Calculated properties

When unstrained AlSb (F-43m) is measured, the smallest direct gap is 2.27 eV (300 K). According to DFT (PBE), AlSb [F-43m] (-1.5% uniaxial strain along [001]) has a theoretical smallest direct gap of 1.299 eV.
According to DFT (PBE), SrGaSiH [P3m1] has a theoretical smallest direct gap of 1.041 eV.
According to HSE06@PBE, rhombohedral potassium niobium oxide has a theoretical smallest direct gap of 4.827 eV.
At the DFT (r2SCAN) level, NaCl-type sodium hydride (at 6 GPa) shows a theoretical smallest direct gap of 5.653 eV.
Measurements on In0.5Ga0.5N (alloy, wurtzite, P63mc) find a band gap of 1.75 eV (film, 295 K, optical absorption). According to hybrid DFT (HSE06), InGaN2 [R3m] has a theoretical smallest direct gap of 1.302 eV.
Measurements on CuScO2 (3-layer polytype, R-3m) find an optical gap of 3.88 eV (powder, UV-vis absorption spectra). At the hybrid DFT (HSE06) level, 2H-CuScO<sub>2</sub> shows a theoretical smallest direct gap of 3.763 eV.
Experiment gives LiBaF3 (Pm-3m) at ambient pressure an optical gap of 10.08 eV (single crystal, VUV absorption edge). At the rev-vdW-DF2 level, cubic perovskite barium lithium fluoride (at 2 GPa) shows a theoretical smallest direct gap of 6.727 eV.
According to DFT (PBEsol), hexagonal lanthanum oxysulphide (at 8 GPa) has a theoretical smallest direct gap of 3.350 eV.
According to DFT (PBEsol), GaScN2 [P3m1] (on the lattice of GaAlN2) has a theoretical smallest direct gap of 3.155 eV.
As measured, unstrained CdS (sphalerite, F-43m) has a band gap of 2.42 eV (298 K). According to HSE06@PBE, hawleyite (cadmium(II) sulfide) (-0.75% biaxial strain in the (111) plane) has a theoretical smallest direct gap of 2.025 eV.
At the HSE06@PBE level, Al<sub>2</sub>GaAs<sub>3</sub> [#156] shows a theoretical smallest direct gap of 1.892 eV.
In the lab, unstrained SrSe (NaCl type, Fm-3m) shows a smallest direct gap of 4.47 eV (single crystal, 2 K, direct gap at X point). At the optB86b-vdW level, rock salt strontium monoselenide [#225] (+0.75% uniaxial strain along [001]) shows a theoretical smallest direct gap of 2.735 eV.
According to GW (G₀W₀@PBEsol), antifluorite K2Se [Fm-3m] has a theoretical smallest direct gap of 3.906 eV.
As measured, NaCl (Fm-3m) has a band gap of 8.5 eV (NaCl type). At the LDA (VWN) level, rock salt NaCl [#225] shows a theoretical smallest direct gap of 4.789 eV.
Experimentally, MgO (Fm-3m) has a band gap of 7.8 eV (magnesia). At the DFT (PBEsol) level, rock salt magnesia shows a theoretical smallest direct gap of 4.634 eV.
Experiment gives La2O3 (C-form, Ia-3) an optical gap of 5.6 eV (film, onset of strong absorption, UV absorption edge). At the HSE06@PBE level, hexagonal lanthanum(III) oxide (-1.2% biaxial strain in the (0001) plane) shows a theoretical smallest direct gap of 5.817 eV.